Task: estimate the rev-vdW-DF2 result for cubic strontium zirconium trioxide in Pm-3m.
Answer: Voigt-Reuss-Hill Poisson ratio ν_VRH 0.251, polycrystalline longitudinal elastic wave velocity vl 7.412 km s⁻¹, transverse sound velocity vt of the polycrystalline aggregate 4.273 km s⁻¹ and θD from the mean sound velocity 579.4 K
When SrZrO3 (Pnma) is measured, the Poisson's ratio is 0.25.

Q: What does DFT (PBE) give for rock-salt niobium(III) nitride?
A: The Voigt-Reuss-Hill Poisson ratio ν_VRH is 0.319, the polycrystalline longitudinal elastic wave velocity vl is 7.638 km s⁻¹, the transverse sound velocity vt of the polycrystalline aggregate is 3.935 km s⁻¹ and the θD from the mean sound velocity is 594.9 K.
Experiment gives it a Poisson's ratio of 0.26 (sound velocity) and a Debye temperature of 363 K (calorimetric, heat capacity). Experiment gives NbN (hexagonal epsilon-NbN, P63/mmc) a longitudinal speed of sound of 8.77 km/s (ceramic, 300 K, ultrasonic interferometry) and a transverse speed of sound of 4.91 km/s (ceramic, 300 K, ultrasonic interferometry).